Crystal & Space group & Case & lab value & Method & Result \\
\hline
Cd$_4$S$_2$TeSe & Amm2 & - & - & PBE0@PBE & calculated E$_{gap}$ 1.68 eV \\
LiZnP & F-43m & -0.5% uniaxial strain along [001] & - & GW (G₀W₀@PBE) & calculated E$_g$^dir 2.476 eV \\
hexagonal zinc thioindate & P6$_3$mc & uniaxial strain ∥ [1-100]: -3% & unstrained ZnIn2S4 (P63mc): volume = 22.63 Å³/atom (diffraction) & PBE+D3(BJ) & atomic volume 22.4 A^3/atom \\
MgSn$_2$O$_3$ & P2$_1$/m & uniaxial strain ∥ [010]: +1.2% & - & PET-OMat-S+D3(BJ) (machine-learned potential) & E(ε) − E(0) 0.498 meV per atom; stress along the uniaxial loading direction (positive for tension) 0.841 GPa \\
L12 scandium trialuminide & Pm-3m & (001) biaxial strain, ε = -0.75% & - & PET-OMat-S (machine-learned potential) & atomic volume 17.1 A^3/atom \\
sodium metaantimonite (NaSbO$_2$) & P4mm & - & - & AM05 & calculated E$_{gap}$ 1.13 eV \\
MoReS$_3$Se & P-6m2 & - & - & PBE+D3(BJ) & atomic volume 17.5 A^3/atom \\
zirconium chloride (ZrCl$_4$) & P2/c & - & - & PBE0@PBE & calculated E$_g$^dir 5.955 eV \\